| Formula | Symmetry | Case | expt. | Method | Remark | Result |
|---|---|---|---|---|---|---|
| Rh2Al5 | P63/mmc | +1.5% biaxial strain in the (10-10) plane | - | GGA-PBEsol | - | theoretical band gap 0.0 eV |
| cubic KMgLaTeO₆ | F4̄3m | - | - | PET-OMAD-S+D3(BJ) (machine-learned potential) | - | lowest optical phonon at the zone centre (negative if imaginary) -209.2 cm⁻¹ |
| TaNbCo6 | P-6m2 | +1.2% uniaxial strain along [0001] | - | GGA-PBEsol | - | lattice constant a 5.083 Å; lattice constant c 4.142 Å; density 11.24 g/cm³; mean distance to the nearest neighbour 2.444 Å; shortest distance from Ta to its first shell of neighbours 2.542 Å; longest distance from Ta to its first shell of neighbours 2.583 Å |
| CuAu-ordered AgInSe₂ | - | - | AgInSe2 (chalcopyrite, I-42d): Debye temperature 138 K (single crystal); AgInSe2 (tetragonal chalcopyrite, I-42d): longitudinal speed of sound 3.296 km/s (ceramic, ultrasonic resonance interference), transverse speed of sound 1.515 km/s (ceramic, ultrasonic resonance interference) | SevenNet-l3i5 (machine-learned potential) | - | elastic constant C44 16.56 GPa; Poisson's ratio (Hill average) 0.365; longitudinal speed of sound in a polycrystal 3.374 km/s; transverse speed of sound in a polycrystal 1.556 km/s; elastic Debye temperature 169.8 K |
| hexagonal MoNbS₂Se₂ | P6̄m2 | - | - | SevenNet-0 (machine-learned potential) | doubtful: it includes the strain energy of another functional's geometry | formation energy -0.9 eV/atom |
| orthorhombic Zn₄SSe₂Te | Pmm2 | +2% uniaxial strain along [100], other dimensions held | - | GGA-PBEsol | - | theoretical smallest direct gap 0.923 eV |
| PdPt | P4/mmm | on the lattice of PdNi | - | GGA-PBEsol | - | elastic constant C13 497.7 GPa; elastic constant C33 638.9 GPa; elastic constant C44 231.9 GPa; Poisson's ratio (Hill average) 0.379; longitudinal speed of sound in a polycrystal 6.033 km/s; transverse speed of sound in a polycrystal 2.662 km/s |
| orthorhombic MoW₃Te₈ | Imm2 | -2.25% uniaxial strain along [001] | - | rev-vdW-DF2 | - | lattice constant a 3.553 Å; lattice constant b 28.31 Å; lattice constant c 5.986 Å; density 9.201 g/cm³; mean distance to the nearest neighbour 2.720 Å; shortest distance from Te to its first shell of neighbours 2.717 Å |